Q: What does PBEsol on HSE06 bands+SOC give for ScInN2 (space group P-4m2)?
A: The electron mobility at 300 K (mean over directions) is 596.5 cm²/(V s), the electron mobility at 300 K (in the basal plane) is 644.8 cm²/(V s), the electron mobility at 300 K (along c) is 500.0 cm²/(V s), the hole mobility at 300 K (mean over directions) is 43.87 cm²/(V s), the hole mobility at 300 K (in the basal plane) is 40.62 cm²/(V s) and the hole mobility at 300 K (along c) is 50.35 cm²/(V s).

Q: What does DFT (PBEsol) give for InAl2Sb3 (space group I-4m2)?
A: The calculated band gap is 0.77 eV.

Task: estimate the DFT (PBE) result for rock-salt calcium monotelluride.
Answer: Poisson's ratio (Hill average) 0.238, longitudinal speed of sound in a polycrystal 4.031 km/s, transverse speed of sound in a polycrystal 2.364 km/s and elastic Debye temperature 244.1 K

Q: What does r2SCAN meta-GGA give for B1 lanthanum monophosphide (external pressure of 4 GPa) (remark: doubtful)?
A: The density of states within about 0.2 eV of the Fermi level is 0.045 states/eV per atom.

Q: What does r2SCAN meta-GGA give for φ-AgIn2?
A: The resistivity from phonons at 300 K (in the basal plane) is 13.16 μΩ cm, the resistivity from phonons at 300 K (along c) is 15.60 μΩ cm, the electron-phonon coupling constant λ is 0.830 and the electrons' mean free path at 300 K is 7.503 nm.

Task: estimate the DFT-LDA result for L10 PtZn (space group P4/mmm).
Answer: lowest optical phonon at the zone centre (negative if imaginary) 163.9 cm⁻¹

Task: estimate the HSE06@PBE result for InBN2 (space group P-4m2).
Answer: calculated band gap 2.00 eV

Task: estimate the DFT (PBEsol) result for zinc-blende magnesium selenide (space group F-43m).
Answer: Poisson's ratio (Hill average) 0.358, longitudinal speed of sound in a polycrystal 4.561 km/s, transverse speed of sound in a polycrystal 2.147 km/s and elastic Debye temperature 242.4 K

Task: estimate the DFT (PBEsol) result for δ-AuSn (space group P63/mmc).
Answer: density of states within about 0.2 eV of the Fermi level 0.318 states/eV per atom and mean Fermi velocity 11.39 10⁵ m/s

Task: estimate the r2SCAN meta-GGA result for AuCuIn (space group F-43m).
Answer: density 10.38 g/cm³, mean distance to the nearest neighbour 2.691 Å, lattice constant a 6.216 Å and mean distance from the Cu site to its 4 nearest neighbours 2.691 Å

Q: What does PET-OMAD-S (machine-learned potential) give for CuAgIn2Te4 (space group I-4)?
A: The bulk modulus is 46 GPa.

Task: estimate the PET-OMat-S (machine-learned potential) result for In2PSb (space group R-3m).
Answer: shear modulus (Hill average) 18.59 GPa, Young's modulus (Hill average) 49.62 GPa, elastic constant C11 81.94 GPa, elastic constant C12 37.58 GPa, elastic constant C13 36.62 GPa and elastic constant C33 66.85 GPa

Task: estimate the rSCAN result for AuCu3-type ScIn3 (space group Pm-3m) (remark: doubtful).
Answer: mean Fermi velocity 6.605 10⁵ m/s

Q: What does PET-OMAD-S (machine-learned potential) give for Y3TlZn2 (space group P-3m1)?
A: The transverse speed of sound in a polycrystal is 1.988 km/s and the elastic Debye temperature is 231.2 K.

Q: What does WC give for zinc-blende ZnS (space group F-43m) (external pressure of 3 GPa)?
A: The volume is 18.6 Å³/atom.
Experiment gives ZnS (F-43m) at ambient pressure a volume of 19.78 Å³/atom (diffraction).

Task: estimate the DFT (PBEsol) result for SbGaNAs (space group Pmm2) (remark: without LO-TO splitting).
Answer: top optical phonon 437 cm-1